SbAsTe2Se [R3m]; r²SCAN+D4; volume per atom: 29 A^3/atom
Ba3Ag2C6S4 [R32]; r²SCAN+rVV10; calculated band gap: 0.1 eV
FeF3 [P42/mnm]; a test of r²SCAN+U's magnetic order (no splitting calculated); average altermagnetic splitting ⟨ΔE⟩ from HSE06: 0.000 eV
WO3 [R-3c]; DFT-r2SCAN; volume per atom: 13 A^3/atom; vs lab value: WO3 (P21/c): volume 13.22 Å³/atom (diffraction)
Ta4Ir7Si6 [Im-3m], spin polarization neglected; DFT-PBE; formation energy per atom: -0.5 eV atom⁻¹
ZnGa2Te4 [I-42m]; DD-r²SCANH with spin-orbit coupling; DD-r2SCANH minimum direct gap minus fundamental gap: 0.08 eV
K2PdBr4 [P4/mmm]; r²SCAN+rVV10; volume per atom: 33 A^3/atom; vs lab value: volume 33.79 Å³/atom (diffraction)
LaSBr [P21/c]; DD-r²SCANH with spin-orbit coupling; DD-r2SCANH minimum direct gap minus fundamental gap: 0.06 eV